Q: What does r2SCAN meta-GGA give for AsF₅ in P6₃/mmc?
A: The atomic volume is 14.7 Å3/atom.
In experiments on it, the volume is 15.42 Å³/atom (diffraction).

Task: estimate the r2SCAN meta-GGA result for Bi₂O₆Sr in P3̄1m.
Answer: volumetric mass density 6.91 g cm⁻³, E_hull (compound itself excluded from the hull) 22 meV atom⁻¹ and energy of cohesion 4.06 eV atom⁻¹